DFT results

HSE06 gives Cu3ZnScTe4 in P-43m a calculated band gap of 2.0 eV. r2SCAN predicts that Na₁₂(CN₂)₅ in C2/m, monoclinic has a calculated band gap of 0.0 eV. HSE06 predicts that Y₁₂O₁₁(O₂)₇ in P1, triclinic has a calculated band gap of 4.3 eV. an optimally tuned hybrid with spin-orbit coupling gives ilmenite NaBiO3 in R-3 a calculated band gap of 3.2 eV. When NaBiO3 (R-3) is measured, the band gap is 2.6 eV. HSE06 gives RbK₂Li₃Cu₃(PO₄)₃ in P1, triclinic a calculated band gap of 4.4 eV. HSE06 gives KNa₂SbSe₃ in P2₁3, cubic a calculated band gap of 3.0 eV. r2SCAN predicts that LuScIn₄O₄ in R-3m, rhombohedral has a calculated band gap of 0.0 eV. HSE06 predicts that Y₃ScO₆ in R-3, rhombohedral has a calculated band gap of 6.2 eV. HSE06 gives Zn(NH₂)F in Pmm2, orthorhombic a calculated band gap of 4.6 eV. r²SCAN+U predicts that Na₃Dy₄Cu₂₄ZnO₃₂ in I23, cubic (remark: 4f levels left out) has a calculated band gap of 0.0 eV. an optimally tuned hybrid with spin-orbit coupling predicts that YCu₂ScS₄ in P2/m, monoclinic has a calculated band gap of 2.4 eV. HSE06 gives Mg₄Se₃Cl₂ in Fdd2, orthorhombic a calculated band gap of 3.2 eV.